Relaxed structures from a DFT study of Ag on Dy's site in Dy2O3 (Ia-3)

They can include metastable forms and reference structures, such as a clean host or a free molecule. Learned potentials proposed many of the starting structures, and made any amorphous part.

A periodic cell (AgDy31O48, charge -3, net moment 1 μB), relaxed in DD-RSH-CAM:
80
Lattice="0 0 -10.5989 0 10.5989 0 10.5989 0 0" pbc="T T T"
Dy 7.958 7.619 -10.588
Dy 2.623 8.289 -10.58
Dy 2.6 2.947 -10.544
Ag 0.492 0.479 -10.117
O 3.903 1.39 -9.594
O 6.779 3.919 -9.577
O 1.491 6.635 -9.583
O 8.949 9.119 -9.396
O 1.014 3.89 -9.206
O 6.338 6.773 -9.228
O 4.316 9.117 -9.236
O 6.648 1.012 -9.118
O 9.304 1.715 -9.086
O 3.934 4.258 -9.084
O 9.207 6.287 -9.124
O 1.522 9.292 -8.882
Dy 5.32 2.632 -8.314
Dy 10.554 7.958 -8.3
Dy 8.303 0.016 -7.986
Dy 2.96 0.051 -8.009
Dy 2.294 5.307 -7.964
Dy 7.619 5.262 -7.968
Dy 0.064 2.587 -7.649
Dy 5.311 7.967 -7.621
O 9.238 4.246 -6.789
O 3.94 6.348 -6.81
O 6.68 9.553 -6.791
O 1.403 1.001 -6.706
O 4.271 1.512 -6.675
O 6.36 3.787 -6.669
O 1.031 6.766 -6.676
O 9.554 9.083 -6.637
O 6.803 6.652 -6.356
O 9.13 1.36 -6.292
O 1.525 3.921 -6.338
O 3.82 9.225 -6.35
Dy 2.644 2.281 -5.289
Dy 7.98 2.975 -5.297
Dy 0.004 5.277 -5.309
Dy 5.297 5.285 -5.312
Dy 2.64 7.606 -5.334
Dy 7.956 8.279 -5.306
Dy 5.299 10.591 -5.318
Dy 10.594 10.579 -5.29
O 6.785 1.368 -4.27
O 9.091 6.642 -4.274
O 1.484 9.194 -4.309
O 3.799 3.927 -4.248
O 1.025 1.478 -3.961
O 6.335 9.079 -3.954
O 9.566 3.804 -3.928
O 4.253 6.789 -3.945
O 3.932 1.019 -3.829
O 6.664 4.24 -3.806
O 1.381 6.325 -3.823
O 9.216 9.511 -3.795
Dy 5.275 2.627 -2.989
Dy 0.02 7.944 -2.977
Dy 7.632 0.007 -2.652
Dy 8.291 5.289 -2.652
Dy 2.987 5.299 -2.629
Dy 2.308 10.541 -2.638
Dy 0.029 2.61 -2.306
Dy 5.302 7.943 -2.317
O 9.131 1.199 -1.661
O 1.373 4.303 -1.478
O 6.655 6.322 -1.517
O 1.212 8.935 -1.477
O 3.971 9.541 -1.512
O 6.3 1.471 -1.401
O 4.259 3.807 -1.371
O 9.524 6.801 -1.392
O 1.728 1.509 -1.304
O 9.096 3.959 -1.054
O 6.814 9.204 -1.085
O 3.817 6.667 -1.043
Dy 7.971 2.295 -0.055
Dy 5.291 5.287 -0.005
Dy 10.592 5.306 -0.014
Dy 5.319 10.581 -0.017

A periodic cell (AgDy31O48, charge -4), relaxed in DD-RSH-CAM:
80
Lattice="0 0 -10.5989 0 10.5989 0 10.5989 0 0" pbc="T T T"
Dy 5.269 5.303 -10.594
Dy 7.952 7.626 -10.583
Dy 2.579 2.917 -10.538
Dy 2.605 8.304 -10.537
Ag 0.579 0.531 -10.048
O 3.929 1.421 -9.599
O 6.752 3.932 -9.591
O 1.467 6.603 -9.631
O 8.964 9.124 -9.403
O 4.362 9.132 -9.257
O 1.007 3.898 -9.192
O 6.341 6.776 -9.22
O 6.625 0.985 -9.132
O 3.925 4.262 -9.079
O 9.184 6.277 -9.125
O 9.123 1.892 -8.98
O 1.714 9.01 -8.582
Dy 5.324 2.628 -8.323
Dy 10.54 7.935 -8.275
Dy 8.309 0.038 -8.006
Dy 2.934 0.064 -8.033
Dy 7.616 5.243 -7.968
Dy 2.277 5.311 -7.978
Dy 0.072 2.56 -7.677
Dy 5.309 7.982 -7.622
O 9.232 4.253 -6.766
O 3.935 6.344 -6.821
O 6.699 9.556 -6.802
O 1.421 0.998 -6.693
O 4.268 1.52 -6.682
O 6.356 3.781 -6.663
O 0.999 6.719 -6.666
O 9.534 9.065 -6.638
O 6.795 6.645 -6.355
O 9.13 1.34 -6.269
O 1.531 3.909 -6.342
O 3.858 9.22 -6.322
Dy 2.628 7.61 -5.37
Dy 5.312 0.001 -5.339
Dy 2.632 2.268 -5.281
Dy 7.987 2.97 -5.295
Dy 0.011 5.249 -5.297
Dy 5.283 5.281 -5.315
Dy 7.952 8.27 -5.306
Dy 0 10.557 -5.309
O 6.785 1.376 -4.265
O 9.092 6.632 -4.273
O 1.479 9.176 -4.318
O 3.783 3.931 -4.247
O 0.976 1.46 -3.997
O 4.244 6.795 -3.953
O 6.34 9.085 -3.957
O 3.939 0.995 -3.864
O 9.562 3.792 -3.91
O 6.649 4.237 -3.807
O 1.383 6.328 -3.828
O 9.218 9.499 -3.795
Dy 5.241 2.624 -2.988
Dy 0.024 7.936 -2.972
Dy 7.641 0.015 -2.656
Dy 8.277 5.289 -2.655
Dy 2.326 10.526 -2.652
Dy 2.981 5.309 -2.613
Dy 0.057 2.6 -2.305
Dy 5.296 7.948 -2.324
O 9.144 1.199 -1.655
O 1.968 1.68 -1.556
O 1.348 4.347 -1.476
O 6.645 6.33 -1.514
O 1.21 8.933 -1.468
O 3.971 9.533 -1.525
O 6.295 1.475 -1.423
O 4.278 3.844 -1.375
O 9.507 6.801 -1.392
O 9.076 3.959 -1.073
O 6.816 9.21 -1.095
O 3.806 6.696 -1.03
Dy 7.953 2.317 -0.071
Dy 10.567 5.291 -0.009
Dy 5.305 10.595 -0.037

A periodic cell (AgDy31O48), relaxed in DD-RSH-CAM with forces of up to 0.16 eV/Å left:
80
Lattice="0 0 -10.5989 0 10.5989 0 10.5989 0 0" pbc="T T T"
Ag 0.009 0.009 -10.59
Dy 5.304 0.006 -10.594
Dy 8.013 2.251 -10.57
Dy 0.005 5.305 -10.593
Dy 5.305 5.306 -10.593
Dy 7.933 7.593 -10.581
O 6.837 3.906 -9.56
O 1.482 6.737 -9.55
O 3.837 1.394 -9.548
O 8.903 9.082 -9.381
O 9.708 1.309 -9.303
O 1.054 3.822 -9.227
O 6.325 6.782 -9.213
O 4.186 9.114 -9.227
O 1.218 9.702 -9.221
O 6.706 1.047 -9.096
O 3.955 4.283 -9.071
O 9.231 6.293 -9.097
Dy 5.323 2.659 -8.29
Dy 10.527 7.966 -8.318
Dy 2.973 0.051 -7.968
Dy 2.304 5.334 -7.951
Dy 7.613 5.294 -7.94
Dy 8.286 10.542 -7.934
Dy 0.044 2.632 -7.627
Dy 5.287 7.955 -7.608
O 1.386 1.049 -6.784
O 9.246 4.236 -6.802
O 3.921 6.362 -6.781
O 6.657 9.544 -6.773
O 4.253 1.493 -6.687
O 6.355 3.799 -6.659
O 1.035 6.817 -6.674
O 9.571 9.09 -6.623
O 9.128 1.383 -6.381
O 1.5 3.931 -6.36
O 3.774 9.253 -6.358
O 6.793 6.675 -6.342
Dy 0.006 0.006 -5.294
Dy 5.306 0.006 -5.295
Dy 2.665 2.326 -5.298
Dy 7.974 2.985 -5.3
Dy 0.006 5.306 -5.293
Dy 5.306 5.306 -5.293
Dy 2.635 7.627 -5.288
Dy 7.946 8.285 -5.288
O 6.836 1.359 -4.228
O 3.817 3.936 -4.246
O 9.11 6.68 -4.227
O 1.483 9.229 -4.204
O 1.038 1.52 -3.965
O 9.575 3.793 -3.913
O 4.255 6.813 -3.927
O 6.356 9.118 -3.901
O 3.954 1.066 -3.816
O 6.69 4.248 -3.805
O 1.365 6.375 -3.785
O 9.225 9.562 -3.803
Dy 5.322 2.657 -2.979
Dy 10.566 7.978 -2.962
Dy 2.325 0.071 -2.652
Dy 2.998 5.316 -2.647
Dy 8.307 5.279 -2.637
Dy 7.638 10.561 -2.62
Dy 0.084 2.644 -2.268
Dy 5.289 7.951 -2.297
O 1.38 4.319 -1.49
O 6.655 6.328 -1.515
O 3.905 9.564 -1.494
O 9.392 0.907 -1.365
O 6.424 1.497 -1.36
O 4.286 3.829 -1.373
O 9.557 6.79 -1.359
O 0.9 9.304 -1.284
O 1.708 1.53 -1.206
O 9.127 3.875 -1.038
O 3.772 6.705 -1.028
O 6.774 9.218 -1.039
Dy 2.676 3.018 -0.005
Dy 2.598 8.361 -0.017

A periodic cell (AgDy31O48, charge +2), relaxed in HSE06 with forces of up to 0.13 eV/Å left:
80
Lattice="0 0 -10.5989 0 10.5989 0 10.5989 0 0" pbc="T T T"
Ag 0.005 0.006 -10.594
Dy 5.305 0.006 -10.594
Dy 7.954 2.293 -10.57
Dy 0.005 5.306 -10.593
Dy 5.306 5.306 -10.593
Dy 2.664 3.002 -10.536
O 9.263 9.338 -9.73
O 3.836 1.385 -9.552
O 6.83 3.933 -9.551
O 1.505 6.721 -9.552
O 9.74 1.35 -9.331
O 1.044 3.837 -9.213
O 6.357 6.831 -9.239
O 4.183 9.115 -9.225
O 1.276 9.737 -9.246
O 6.723 1.045 -9.094
O 3.928 4.256 -9.093
O 9.236 6.426 -9.1
Dy 5.333 2.669 -8.281
Dy 0.029 7.954 -8.31
Dy 3.002 0.061 -7.931
Dy 2.321 5.331 -7.933
Dy 7.622 5.327 -7.942
Dy 8.327 10.581 -7.944
Dy 0.061 2.661 -7.602
Dy 5.282 7.954 -7.611
O 1.386 1.044 -6.764
O 9.253 4.254 -6.818
O 3.927 6.36 -6.781
O 6.683 9.564 -6.817
O 4.258 1.507 -6.673
O 6.36 3.818 -6.672
O 1.046 6.827 -6.669
O 9.563 9.103 -6.708
O 9.112 1.374 -6.415
O 1.504 3.927 -6.346
O 6.793 6.686 -6.348
O 3.784 9.251 -6.342
Dy 0.006 0.006 -5.293
Dy 5.305 0.006 -5.293
Dy 2.667 2.322 -5.272
Dy 7.956 2.99 -5.314
Dy 0.006 5.306 -5.293
Dy 5.305 5.306 -5.293
Dy 2.655 7.621 -5.273
Dy 7.943 8.289 -5.315
O 6.827 1.36 -4.245
O 3.818 3.926 -4.239
O 9.107 6.684 -4.241
O 1.499 9.237 -4.172
O 1.047 1.508 -3.879
O 9.565 3.784 -3.917
O 4.25 6.794 -3.915
O 6.353 9.104 -3.914
O 3.928 1.047 -3.77
O 6.684 4.251 -3.806
O 1.358 6.357 -3.769
O 9.224 9.567 -3.823
Dy 5.328 2.657 -2.976
Dy 10.549 7.95 -2.986
Dy 8.289 5.281 -2.654
Dy 7.608 10.551 -2.656
Dy 2.284 0.03 -2.643
Dy 2.989 5.284 -2.646
Dy 10.581 2.657 -2.276
Dy 5.278 7.943 -2.306
O 1.374 4.185 -1.487
O 6.683 6.356 -1.494
O 3.888 9.566 -1.493
O 6.427 1.497 -1.362
O 9.567 6.774 -1.374
O 9.334 0.875 -1.342
O 4.254 3.781 -1.347
O 0.871 9.261 -1.256
O 9.105 3.89 -1.035
O 3.78 6.678 -1.036
O 6.775 9.226 -1.035
O 1.347 1.272 -0.857
Dy 7.947 7.608 -0.051
Dy 2.657 8.319 -0.017

A periodic cell (AgDy31O48, charge +1, net moment 1 μB), relaxed in HSE06:
80
Lattice="0 0 -10.5989 0 10.5989 0 10.5989 0 0" pbc="T T T"
Ag 0.007 0.004 -10.593
Dy 5.304 0.007 -10.593
Dy 7.984 2.267 -10.572
Dy 2.665 3.005 -10.572
Dy 0.006 5.308 -10.593
Dy 5.304 5.303 -10.592
O 6.837 3.921 -9.555
O 9.102 9.227 -9.579
O 3.837 1.391 -9.549
O 1.5 6.723 -9.547
O 9.715 1.339 -9.305
O 1.048 3.829 -9.22
O 6.345 6.814 -9.231
O 4.189 9.112 -9.228
O 1.256 9.71 -9.221
O 6.712 1.045 -9.09
O 3.944 4.27 -9.08
O 9.231 6.38 -9.094
Dy 5.325 2.665 -8.283
Dy -0.001 7.961 -8.311
Dy 2.987 0.054 -7.951
Dy 2.316 5.325 -7.938
Dy 7.617 5.315 -7.94
Dy 8.309 10.573 -7.935
Dy 0.051 2.648 -7.613
Dy 5.285 7.956 -7.611
O 1.383 1.045 -6.775
O 9.248 4.25 -6.812
O 3.924 6.362 -6.782
O 6.67 9.557 -6.801
O 4.257 1.501 -6.677
O 6.36 3.807 -6.665
O 1.045 6.823 -6.67
O 9.56 9.096 -6.677
O 9.114 1.378 -6.396
O 1.503 3.928 -6.35
O 6.79 6.679 -6.344
O 3.779 9.251 -6.349
Dy 0.006 0.006 -5.292
Dy 5.303 0.005 -5.291
Dy 2.663 2.321 -5.285
Dy 7.966 2.989 -5.303
Dy 0.007 5.305 -5.292
Dy 5.303 5.304 -5.294
Dy 2.646 7.624 -5.276
Dy 7.944 8.287 -5.305
O 6.83 1.36 -4.239
O 3.813 3.931 -4.241
O 9.105 6.681 -4.236
O 1.488 9.234 -4.195
O 1.041 1.514 -3.923
O 9.572 3.788 -3.917
O 4.254 6.802 -3.921
O 6.355 9.11 -3.909
O 3.938 1.056 -3.787
O 6.683 4.252 -3.804
O 1.363 6.364 -3.776
O 9.223 9.563 -3.816
Dy 5.325 2.657 -2.978
Dy 10.561 7.964 -2.975
Dy 2.299 0.047 -2.642
Dy 2.993 5.302 -2.642
Dy 8.299 5.274 -2.648
Dy 7.625 10.56 -2.636
Dy 0.027 2.643 -2.266
Dy 5.281 7.948 -2.303
O 1.374 4.254 -1.488
O 6.671 6.342 -1.506
O 3.899 9.566 -1.495
O 9.352 0.896 -1.362
O 6.418 1.5 -1.36
O 4.267 3.8 -1.359
O 9.557 6.78 -1.369
O 0.893 9.259 -1.279
O 1.528 1.396 -1.031
O 9.116 3.886 -1.032
O 3.779 6.691 -1.028
O 6.777 9.22 -1.036
Dy 7.939 7.597 -0.027
Dy 2.626 8.341 -0.019

A periodic cell (AgDy31O48, charge -2), relaxed in HSE06 with forces of up to 0.12 eV/Å left:
80
Lattice="0 0 -10.5989 0 10.5989 0 10.5989 0 0" pbc="T T T"
Dy 5.302 0.002 -10.594
Dy 0.004 5.301 -10.596
Dy 5.301 5.298 -10.596
Dy 7.958 7.612 -10.585
Dy 2.624 8.307 -10.575
O 6.791 3.924 -9.561
O 1.502 6.645 -9.561
O 3.799 1.378 -9.544
O 8.955 9.133 -9.411
O 1.054 3.798 -9.219
O 6.339 6.784 -9.221
O 4.307 9.107 -9.218
O 6.644 1.035 -9.096
O 9.412 1.65 -9.123
O 3.942 4.268 -9.082
O 9.222 6.292 -9.107
O 1.47 9.415 -8.952
Dy 5.3 2.641 -8.299
Dy 10.575 7.976 -8.306
Dy 8.309 0.026 -7.974
Dy 2.299 5.299 -7.955
Dy 7.607 5.284 -7.957
Dy 2.989 10.591 -7.954
Dy 10.59 2.644 -7.608
Dy 5.323 7.963 -7.603
O 1.379 1.052 -6.797
O 9.223 4.262 -6.782
O 3.936 6.346 -6.804
O 6.678 9.568 -6.784
O 4.269 1.516 -6.655
O 6.345 3.792 -6.662
O 1.037 6.791 -6.673
O 9.569 9.103 -6.641
O 9.109 1.379 -6.288
O 1.516 3.942 -6.327
O 6.807 6.665 -6.339
O 3.816 9.222 -6.336
Dy 0.002 0.003 -5.295
Dy 5.299 0.001 -5.297
Dy 2.643 2.299 -5.295
Dy 7.964 2.995 -5.278
Dy 0 5.299 -5.298
Dy 5.301 5.299 -5.297
Dy 2.64 7.607 -5.312
Dy 7.961 8.302 -5.301
O 6.786 1.377 -4.258
O 3.794 3.936 -4.252
O 9.087 6.659 -4.265
O 1.491 9.221 -4.304
O 1.036 1.5 -3.952
O 9.568 3.81 -3.919
O 4.259 6.806 -3.932
O 6.334 9.086 -3.938
O 3.924 1.034 -3.807
O 6.666 4.256 -3.789
O 1.377 6.338 -3.813
O 9.222 9.548 -3.795
Dy 5.282 2.638 -2.99
Dy 0.01 7.955 -2.986
Dy 7.612 0.011 -2.639
Dy 2.994 5.32 -2.635
Dy 8.305 5.298 -2.639
Dy 2.294 10.577 -2.619
Dy 0.027 2.624 -2.287
Dy 5.3 7.959 -2.295
O 9.133 1.185 -1.64
O 1.381 4.307 -1.488
O 6.661 6.332 -1.51
O 1.189 8.951 -1.47
O 3.959 9.567 -1.495
O 6.294 1.492 -1.376
O 4.263 3.816 -1.374
O 9.548 6.801 -1.374
O 1.647 1.468 -1.181
O 9.102 3.956 -1.03
O 3.814 6.676 -1.03
O 6.802 9.222 -1.049
Dy 7.977 2.292 -0.017
Dy 2.644 2.988 -0.008
Ag 10.563 10.556 -0.04

A periodic cell (AgDy31O48, charge +2), relaxed in DD-RSH-CAM:
80
Lattice="0 0 -10.5989 0 10.5989 0 10.5989 0 0" pbc="T T T"
Ag 0.007 0.007 -10.592
Dy 5.307 0.005 -10.593
Dy 7.963 2.283 -10.573
Dy 0.006 5.306 -10.594
Dy 5.306 5.305 -10.594
Dy 2.66 2.999 -10.532
O 9.273 9.351 -9.744
O 3.841 1.387 -9.554
O 6.831 3.924 -9.553
O 1.502 6.726 -9.549
O 9.754 1.338 -9.339
O 1.26 9.755 -9.26
O 1.044 3.841 -9.211
O 6.36 6.828 -9.24
O 4.178 9.116 -9.224
O 6.726 1.05 -9.096
O 3.926 4.255 -9.097
O 9.236 6.432 -9.103
Dy 5.328 2.669 -8.278
Dy 0.027 7.963 -8.316
Dy 8.328 10.582 -7.951
Dy 2.998 0.066 -7.938
Dy 2.321 5.329 -7.931
Dy 7.622 5.327 -7.944
Dy 0.066 2.66 -7.6
Dy 5.286 7.956 -7.61
O 1.387 1.045 -6.759
O 9.252 4.25 -6.817
O 3.925 6.365 -6.78
O 6.686 9.567 -6.818
O 4.255 1.502 -6.673
O 6.365 3.819 -6.674
O 1.045 6.831 -6.675
O 9.562 9.109 -6.714
O 9.114 1.375 -6.421
O 6.791 6.685 -6.352
O 1.502 3.927 -6.345
O 3.783 9.253 -6.349
Dy 0.005 0.006 -5.292
Dy 5.305 0.005 -5.292
Dy 2.668 2.321 -5.271
Dy 7.956 2.989 -5.312
Dy 0.004 5.307 -5.294
Dy 5.304 5.305 -5.294
Dy 2.655 7.623 -5.274
Dy 7.943 8.29 -5.319
O 6.827 1.359 -4.239
O 3.818 3.925 -4.234
O 9.107 6.686 -4.241
O 1.496 9.236 -4.167
O 1.05 1.504 -3.873
O 9.567 3.781 -3.912
O 4.247 6.792 -3.914
O 6.357 9.107 -3.913
O 3.923 1.046 -3.768
O 6.685 4.248 -3.808
O 1.359 6.36 -3.772
O 9.222 9.565 -3.827
Dy 5.327 2.656 -2.977
Dy 10.547 7.95 -2.988
Dy 8.29 5.28 -2.656
Dy 2.282 0.026 -2.637
Dy 2.989 5.287 -2.642
Dy 7.611 10.547 -2.649
Dy 10.582 2.648 -2.27
Dy 5.279 7.943 -2.309
O 1.375 4.178 -1.484
O 6.685 6.358 -1.492
O 3.884 9.563 -1.49
O 6.432 1.496 -1.362
O 9.565 6.772 -1.377
O 9.351 0.855 -1.326
O 4.249 3.782 -1.347
O 0.855 9.273 -1.248
O 9.109 3.885 -1.037
O 3.78 6.687 -1.032
O 6.772 9.222 -1.034
O 1.338 1.26 -0.844
Dy 7.95 7.611 -0.052
Dy 2.648 8.328 -0.016

A periodic cell (AgDy31O48, charge +2), relaxed in DD-RSH-CAM:
80
Lattice="0 0 -10.5989 0 10.5989 0 10.5989 0 0" pbc="T T T"
Ag 0.006 0.006 -10.593
Dy 5.306 0.005 -10.592
Dy 0.006 5.306 -10.594
Dy 5.306 5.305 -10.594
Dy 2.756 8.26 -10.566
Dy 2.652 2.979 -10.545
O 9.25 9.407 -9.694
O 3.829 1.383 -9.548
O 6.797 3.953 -9.537
O 1.516 6.704 -9.545
O 1.301 9.7 -9.341
O 1.043 3.821 -9.201
O 6.359 6.835 -9.238
O 4.236 9.124 -9.199
O 6.69 1.067 -9.097
O 9.469 1.648 -9.148
O 3.913 4.253 -9.104
O 9.244 6.439 -9.109
Dy 5.307 2.673 -8.265
Dy 0.035 7.989 -8.333
Dy 2.991 0.051 -7.954
Dy 2.325 5.332 -7.932
Dy 7.625 5.34 -7.941
Dy 8.281 10.581 -7.933
Dy 5.296 7.955 -7.597
Dy 0.085 2.72 -7.522
O 1.385 1.044 -6.767
O 9.247 4.275 -6.794
O 3.93 6.362 -6.785
O 6.678 9.567 -6.803
O 4.245 1.499 -6.67
O 6.364 3.824 -6.671
O 1.043 6.84 -6.679
O 9.56 9.116 -6.712
O 9.113 1.382 -6.408
O 1.53 3.951 -6.315
O 6.79 6.688 -6.346
O 3.783 9.249 -6.347
Dy 0.005 0.007 -5.293
Dy 5.305 0.005 -5.293
Dy 2.671 2.316 -5.265
Dy 7.954 2.992 -5.304
Dy 0.005 5.306 -5.294
Dy 5.304 5.305 -5.294
Dy 2.658 7.619 -5.282
Dy 7.939 8.296 -5.324
O 9.08 6.661 -4.271
O 6.826 1.362 -4.242
O 3.819 3.923 -4.24
O 1.496 9.23 -4.181
O 1.052 1.496 -3.874
O 9.568 3.772 -3.908
O 4.247 6.786 -3.916
O 6.366 9.112 -3.916
O 3.932 1.046 -3.784
O 6.68 4.251 -3.803
O 1.363 6.336 -3.794
O 9.225 9.566 -3.819
Dy 10.527 7.891 -3.065
Dy 5.316 2.658 -2.99
Dy 2.329 0.028 -2.655
Dy 8.285 5.278 -2.655
Dy 2.985 5.273 -2.645
Dy 7.62 10.562 -2.634
Dy 10.574 2.621 -2.254
Dy 5.302 7.939 -2.321
O 1.367 4.17 -1.479
O 6.697 6.359 -1.484
O 3.921 9.545 -1.489
O 6.373 1.486 -1.388
O 9.567 6.792 -1.386
O 1.143 8.963 -1.439
O 4.25 3.775 -1.35
O 9.309 0.91 -1.246
O 9.095 3.908 -1.041
O 3.814 6.658 -1.049
O 6.782 9.228 -1.04
O 1.361 1.204 -0.894
Dy 7.854 2.351 -0.024
Dy 7.957 7.632 -0.039

A periodic cell (AgDy31O48, charge +1, net moment 1 μB), relaxed in DD-RSH-CAM:
80
Lattice="0 0 -10.5989 0 10.5989 0 10.5989 0 0" pbc="T T T"
Ag 0.006 0.006 -10.593
Dy 5.305 0.006 -10.593
Dy 7.991 2.265 -10.569
Dy 2.67 3.012 -10.563
Dy 0.006 5.306 -10.593
Dy 5.305 5.306 -10.593
O 6.834 3.917 -9.556
O 1.493 6.729 -9.55
O 9.089 9.218 -9.566
O 3.839 1.392 -9.548
O 9.728 1.33 -9.315
O 1.052 3.833 -9.218
O 6.346 6.809 -9.229
O 4.184 9.116 -9.227
O 1.244 9.722 -9.236
O 6.715 1.048 -9.095
O 3.942 4.269 -9.082
O 9.233 6.372 -9.1
Dy 5.328 2.663 -8.283
Dy 10.59 7.967 -8.316
Dy 2.983 0.053 -7.953
Dy 2.314 5.333 -7.939
Dy 7.619 5.311 -7.943
Dy 8.311 10.571 -7.942
Dy 0.051 2.646 -7.614
Dy 5.284 7.957 -7.612
O 1.387 1.049 -6.77
O 9.248 4.245 -6.81
O 3.924 6.364 -6.779
O 6.673 9.555 -6.8
O 4.253 1.499 -6.678
O 6.361 3.811 -6.666
O 1.042 6.822 -6.672
O 9.562 9.101 -6.673
O 9.122 1.379 -6.398
O 1.502 3.929 -6.353
O 3.781 9.252 -6.352
O 6.791 6.681 -6.348
Dy 0.006 0.006 -5.294
Dy 5.305 0.006 -5.293
Dy 2.666 2.325 -5.282
Dy 7.966 2.985 -5.307
Dy 0.006 5.306 -5.293
Dy 5.305 5.306 -5.294
Dy 2.644 7.625 -5.28
Dy 7.945 8.287 -5.304
O 6.83 1.359 -4.235
O 3.82 3.93 -4.239
O 9.108 6.683 -4.234
O 1.488 9.232 -4.189
O 1.048 1.51 -3.914
O 9.568 3.789 -3.915
O 4.249 6.8 -3.92
O 6.357 9.113 -3.909
O 3.937 1.056 -3.788
O 6.686 4.247 -3.808
O 1.362 6.366 -3.777
O 9.223 9.562 -3.817
Dy 5.327 2.654 -2.976
Dy 10.56 7.965 -2.973
Dy 2.299 0.04 -2.645
Dy 2.991 5.3 -2.644
Dy 8.297 5.278 -2.648
Dy 7.627 10.558 -2.634
Dy 0.02 2.644 -2.272
Dy 5.282 7.948 -2.304
O 1.377 4.24 -1.486
O 6.669 6.342 -1.505
O 3.895 9.564 -1.492
O 9.366 0.889 -1.351
O 6.427 1.495 -1.36
O 4.265 3.802 -1.359
O 9.559 6.778 -1.369
O 0.883 9.281 -1.272
O 1.521 1.394 -1.021
O 9.118 3.882 -1.037
O 3.777 6.694 -1.031
O 6.772 9.22 -1.039
Dy 7.94 7.599 -0.024
Dy 2.619 8.346 -0.018

A periodic cell (AgDy31O48, charge -2), relaxed in DD-RSH-CAM with forces of up to 0.14 eV/Å left:
80
Lattice="0 0 -10.5989 0 10.5989 0 10.5989 0 0" pbc="T T T"
Dy 5.302 0.001 -10.594
Dy 0.004 5.301 -10.596
Dy 5.301 5.298 -10.596
Dy 7.958 7.615 -10.585
Dy 2.623 8.305 -10.576
O 6.787 3.924 -9.558
O 1.499 6.645 -9.558
O 3.802 1.378 -9.543
O 8.959 9.132 -9.41
O 1.055 3.801 -9.218
O 6.341 6.781 -9.22
O 4.304 9.109 -9.218
O 6.644 1.038 -9.099
O 9.408 1.649 -9.121
O 3.941 4.266 -9.086
O 9.221 6.294 -9.111
O 1.472 9.41 -8.953
Dy 5.299 2.641 -8.297
Dy 10.575 7.975 -8.303
Dy 8.306 0.025 -7.975
Dy 2.301 5.298 -7.955
Dy 7.609 5.285 -7.956
Dy 2.988 10.591 -7.954
Dy 10.591 2.644 -7.609
Dy 5.323 7.963 -7.606
O 1.38 1.054 -6.794
O 9.222 4.259 -6.779
O 3.935 6.348 -6.801
O 6.678 9.565 -6.781
O 4.267 1.512 -6.655
O 6.348 3.796 -6.662
O 1.04 6.787 -6.673
O 9.567 9.107 -6.641
O 9.112 1.379 -6.291
O 1.512 3.942 -6.329
O 6.803 6.665 -6.341
O 3.819 9.221 -6.339
Dy 0.001 0.003 -5.295
Dy 5.299 0.001 -5.298
Dy 2.643 2.301 -5.296
Dy 7.964 2.992 -5.278
Dy 0 5.299 -5.298
Dy 5.301 5.299 -5.298
Dy 2.641 7.61 -5.311
Dy 7.961 8.299 -5.3
O 6.783 1.377 -4.255
O 9.09 6.66 -4.263
O 1.488 9.22 -4.301
O 3.798 3.936 -4.25
O 1.039 1.496 -3.952
O 9.564 3.813 -3.919
O 4.257 6.802 -3.931
O 6.337 9.09 -3.938
O 3.924 1.037 -3.811
O 6.666 4.254 -3.793
O 1.377 6.341 -3.816
O 9.222 9.546 -3.799
Dy 5.282 2.638 -2.988
Dy 0.009 7.955 -2.983
Dy 7.614 0.01 -2.638
Dy 2.991 5.32 -2.635
Dy 8.302 5.299 -2.639
Dy 2.297 10.577 -2.619
Dy 0.027 2.623 -2.29
Dy 5.3 7.959 -2.297
O 9.132 1.188 -1.637
O 1.381 4.305 -1.486
O 6.662 6.334 -1.506
O 1.19 8.955 -1.47
O 3.958 9.564 -1.491
O 6.297 1.489 -1.377
O 4.26 3.819 -1.375
O 9.546 6.797 -1.374
O 1.646 1.47 -1.185
O 6.798 9.222 -1.051
O 9.106 3.955 -1.033
O 3.817 6.676 -1.034
Dy 7.977 2.294 -0.017
Dy 2.644 2.986 -0.007
Ag 10.569 10.563 -0.034
